When Sn3S2Se4 (P-3m1) is calculated with rVV10, the lowest optical phonon at the zone centre (negative if imaginary) is 20.74 cm⁻¹.
When ordered Mg₀.₅Zn₀.₅S (R3m) is calculated with r²SCAN, the volume is 21 Å³/atom.
We ran TPSS on PtB (I4/mmm) and found that its density of states within about 0.2 eV of the Fermi level is 0.098 states/eV per atom.
We ran optB88-vdW on Rb₂CaThS₄ (P2/m) and found that its formation energy is -2.1 eV/atom.
We ran HISS on HfNbSnC (P3̄m1) and found that its volume is 16 Å³/atom.
When MoReSi (P6̄2m) is calculated with HSE (remark: doubtful: it includes the strain energy of another functional's geometry), the formation energy is -0.2 eV/atom.
When Rb₂KZrOF₅ (I4mm) is calculated with HSE, the calculated band gap is 6.3 eV.
When Mg₂Pb₂SnS₅ (R3m) (+1.2% uniaxial strain along [0001]) is calculated with HISS, the calculated band gap is 0.8 eV.
When K₂NbRuO₆ (Fm3̄m) is calculated with GGA-PBEsol, the resistivity at 300 K is 15 μΩ cm.
When AlAsS₄ (I4̄) is calculated with GGA-PBEsol, the lowest optical phonon at the zone centre (negative if imaginary) is 86.86 cm⁻¹, the mean electronic relative permittivity is 5.985, the long-wavelength refractive index (mean over directions) is 2.446 and the birefringence (extraordinary less ordinary index) is 0.063.
When InGa₄As₂Sb₃ (Imm2) (+2% biaxial strain in the (001) plane, other dimensions held) is calculated with GGA-PBEsol, the energy relative to the unstrained cell is 8.008 meV/atom and the mean in-plane stress, positive in tension is 2.253 GPa.
We ran HLE17 on lithium niobate-type ZnGeO₃ and found that its calculated smallest direct gap is 2.359 eV.
We ran HSE on In₃ScAl₂Sb₆ (Pmm2) and found that its formation energy is -0.3 eV/atom.
When BaAgO4 (P-1) is calculated with DD-r2SCANH, the calculated band gap is 2.5 eV.
When Li₂MgHgF₆ (R3) is calculated with GGA-PBEsol, the calculated band gap is 2.9 eV.
We ran GFN1-xTB (tight binding) on GaAlP2 (P-4m2) (at 1.5 GPa) and found that its volume is 21 Å³/atom.
We ran PET-MAD-S 1.6 (machine-learned potential) on LaNi2P2 (I4/mmm) (+2% biaxial strain in the (001) plane) (remark: doubtful: it relaxed to a cell whose proportions differ from the given one's by over 8%) and found that its energy relative to the unstrained cell is 6.420 meV/atom and its mean in-plane stress, positive in tension is 3.068 GPa.
We ran PBEsol+D3(BJ) on Cu₂CdSnS₂Se₂ (C2) and found that its calculated band gap is 0.0 eV.
When LuSc₂AlN₄ (R3m) is calculated with PET-OMAD-S (machine-learned potential), the volume is 11 Å³/atom.
When Ta₆O (C2/m) (+1.2% biaxial strain in the (001) plane) is calculated with r²SCAN, the longest distance from Ta to its first shell of neighbours is 2.273 Å and the strain normal to the (001) plane is -1.194 %.
When Be3Cd2STe4 (Cm) is calculated with r²SCAN, the formation energy is -0.5 eV/atom.
We ran MACE-MPA-0 (machine-learned potential) on Hf₄PbGeAs₆ (I4̄2m) and found that its shear modulus (Hill average) is 54.64 GPa, its Young's modulus (Hill average) is 141.2 GPa, its highest zone-centre vibration of the computed cell is 245.3 cm⁻¹, its energy of mixing from Hf2GeAs3 and Hf2PbAs3 in the P-4m2 structure is 9.284 meV/atom, its Poisson's ratio (Hill average) is 0.292 and its longitudinal speed of sound in a polycrystal is 4.272 km/s.
When Ni₃InAl₂ (P4/mmm) is calculated with HSE, the calculated band gap is 0.0 eV.
When Bi3AsTe6 (R3m) is calculated with DFT-LDA (remark: doubtful: the gap is so narrow that the bands may be crossed or inverted), the calculated band gap is 0.1 eV.
We ran r2SCAN+D3(BJ) on CrSiTe₃ (R3̄) and found that its volume is 28 Å³/atom.
When 4H-ZnS (at 7.5 GPa) is calculated with GGA-PBEsol (remark: without LO-TO splitting), the highest zone-center phonon is 377 cm-1. In the lab, ZnS (F-43m) at ambient pressure shows a highest zone-centre phonon of 276.9 cm⁻¹ (inelastic neutron scattering at room temperature).
We ran PBEsol+DMFT on TiMnRhGe (F4̄3m) (+1.6% biaxial strain in the (001) plane, other dimensions held) and found that its largest lasting moment of a d shell in the paramagnet is 0.132 μB and its largest instantaneous moment of a d shell is 1.841 μB.
When Al₃P₂As (I4̄m2) (+3% biaxial strain in the (001) plane, other dimensions held) is calculated with HSE, the calculated band gap is 2.1 eV.
We ran HSE12s on TaFe₂In (Fm3̄m) and found that its volume is 14 Å³/atom.
We ran MACE-MPA-0 (machine-learned potential) on Co3InC (Pm-3m) and found that its highest zone-centre vibration of the computed cell is 555.1 cm⁻¹.
We ran r²SCAN on RhAs (P6₃/mmc) and found that its density of states within about 0.2 eV of the Fermi level is 0.568 states/eV per atom and its mean Fermi velocity is 6.086 10⁵ m/s.
When ScIn₂GaN₄ (C2/m) is calculated with HSE, the calculated smallest direct gap is 2.416 eV.